{"formula": "Fr6S2IBr", "sg": "P-6m2", "xc": "DFT-r2SCAN", "volume [Å³/atom]": 55.2}
{"formula": "Ag₄CuNCl₂", "sg": "Immm, orthorhombic", "xc": "DFT-r2SCAN", "ρ_calc [g cm⁻³]": 6.100, "average nearest-neighbor distance [Å]": 2.242, "a-axis lattice constant [Å]": 3.629, "lattice constant b [Å]": 6.248, "cell parameter along the c axis [Å]": 13.93, "average distance from the Ag site to its first coordination shell [Å]": 2.227}
{"formula": "Sn2Ge2SSe3", "sg": "Pm", "case": "+1% biaxial strain in the (001) plane", "xc": "MS1", "calculated band gap [eV]": 0.90}
{"formula": "silver gold telluride (Ag₃AuTe₂)", "sg": "R32, rhombohedral", "xc": "HLE16", "effective mass of electrons [m0]": 0.33}
{"formula": "intermetallic ZrPt₂Ni", "sg": "P4/mmm, tetragonal", "xc": "EAM (force field)", "remark": "doubtful: it relaxed to a cell whose proportions differ from the given one's by over 8%", "Voigt–Reuss–Hill shear modulus [GPa]": 44.52, "Young's modulus (Voigt–Reuss–Hill average) [GPa]": 122.9, "elastic modulus C11 [GPa]": 226.1, "elastic modulus C12 [GPa]": 174.0, "elastic modulus C13 [GPa]": 146.5, "elastic modulus C33 [GPa]": 179.7}
{"formula": "Al₃B₂P₄Sb", "sg": "R3m, rhombohedral", "case": "using the Al₃B₂As₄Sb cell parameters", "xc": "DFT-r2SCAN", "remark": "without LO-TO splitting", "top zone-centre optical mode [1/cm]": 695}
{"formula": "PbNbO3", "sg": "Pm-3m", "case": "on the lattice of BaNbO3", "xc": "LDA (VWN)", "density of electronic states g(E) within roughly 0.2 eV on either side of the Fermi level [states/eV per atom]": 0.410}
{"formula": "C2Cl4S2", "sg": "P21/c", "case": "at 6 GPa", "xc": "PET-OMat-S+D3(BJ) (machine-learned potential)", "volume [Å³/atom]": 17.0}
{"formula": "radium erbium molybdenum oxide (Ra₂ErMoO₆)", "sg": "Fm3̄m, cubic", "xc": "DFT-r2SCAN", "remark": "doubtful: the cell isn't fully relaxed", "formation enthalpy [eV per atom]": -2.93}
{"formula": "Rb₃MoO₃F₃", "sg": "R3, rhombohedral", "xc": "PBE0-1/3", "calculated direct gap Eg,dir [eV]": 7.116}
{"formula": "Hf₃SSe₅", "sg": "P31m, trigonal", "xc": "PET-OMAD-S+D3(BJ) (machine-learned potential)", "volume [Å³/atom]": 22.2}
{"formula": "lanthanum oxide (La₂O₃)", "sg": "R3̄c, rhombohedral", "xc": "DFT-PBEsol", "volume [Å³/atom]": 17.1, "observed": "La2O3 (Ia-3): volume 18.62 Å³/atom (diffraction)"}
{"formula": "ZrNbGeS₆", "sg": "P3m1, trigonal", "xc": "r2SCAN+rVV10", "ρ_calc [g cm⁻³]": 4.037, "average nearest-neighbor distance [Å]": 2.486, "a-axis lattice constant [Å]": 3.491, "cell parameter along the c axis [Å]": 17.51, "average distance from the Nb site to its 6 nearest neighbors [Å]": 2.499}
{"formula": "Si₂TeS₃", "sg": "Cm, monoclinic", "xc": "rVV10", "frequency of the highest optical mode at Γ in the computed cell [1/cm]": 551.0}
{"formula": "LiBeZrAu", "sg": "F-43m", "xc": "PET-OMAD-S+D3(BJ) (machine-learned potential)", "isotropic aggregate VP [km s⁻¹]": 4.419, "shear sound speed (polycrystalline) [km s⁻¹]": 1.926, "Debye temperature from elastic constants [K]": 265.6}
{"formula": "SrSbPO₆", "sg": "P312, trigonal", "xc": "DFT-r2SCAN", "remark": "without LO-TO splitting", "top zone-centre optical mode [1/cm]": 764}